First-principles data

PBEsol+U gives a two-dimensional structure of CuF2 (biaxial in-plane strain ε = +1.2%) a hole mass (harmonic mean over directions) of 1.959 m_e and a largest spin moment on one atom of 0.789 μB.

WC gives TiZr2S6 (space group Immm, no. 71) a calculated band gap of 0.00 eV.

LDA gives GaInY2N4 (space group P2/m) a formation energy of -1.31 eV per atom.

SevenNet-l3i5 (machine-learned potential) predicts that Pd7Ge2Si2 (space group P3m1, no. 156) has a volume of 16.0 Å³ per atom.

PBEsol predicts that Al4PAs2Sb (space group Pmm2, no. 25) has a density of 3.589 g/cm³, a mean distance to the nearest neighbour of 2.466 Å, a lattice constant a of 4.068 Å, a lattice constant b of 4.069 Å, a lattice constant c of 11.47 Å and a mean distance from the Al site to its 4 nearest neighbours of 2.491 Å.

MACE-MPA-0 (machine-learned potential) gives HfZrSi2O8 (space group Amm2, no. 38) a volume of 11.9 Å³ per atom.

rev-vdW-DF2 gives AlBNSb (space group P3m1, no. 156) a density of 4.530 g/cm³, a mean distance to the nearest neighbour of 2.191 Å, a lattice constant a of 2.778 Å, a lattice constant c of 9.520 Å and a mean distance from the Sb site to its 9 nearest neighbours of 2.895 Å.

PBE+D3 gives BiSbSeTe2 (space group R3m, no. 160) (at a pressure of 6 GPa) a volume of 28.1 Å³ per atom.

r²SCAN gives Nb4CN3 (space group Cmmm, no. 65) a formation energy of -1.07 eV per atom.

PBE predicts that Ga5AlP5As (space group Cm, no. 8) (at a pressure of 0.5 GPa) has a hole mass (harmonic mean over directions) of 0.210 m_e.

PET-OMAD-S (machine-learned potential) gives Ba2SbI (space group P4/mmm) (+2.4% biaxial strain in the (001) plane, other dimensions held) a lowest optical phonon at the zone centre (negative if imaginary) of 29.39 cm⁻¹.

rev-vdW-DF2 predicts that MgPbO2 (space group P4mm) has a formation energy of -1.85 eV per atom.

PET-OMAD-S (machine-learned potential) gives MoNbN2 (space group P-6m2, no. 187) (remark: without LO-TO splitting) a highest zone-center phonon of 618 cm⁻¹.

PBE gives NaLiSb2F12 (space group R-3m, no. 166) an electron effective mass of 0.97 electron masses.

In the lab, ZrSiO4 (I41/amd) shows a volume of 10.99 Å³/atom (diffraction). PBEsol predicts that zircon-type ZrSiO4 has a volume of 10.9 Å³ per atom.

PBE predicts that NaSmCo6Sn4 (space group Imm2) has a lattice constant a of 8.095 Å, a lattice constant b of 9.542 Å and a lattice constant c of 5.530 Å.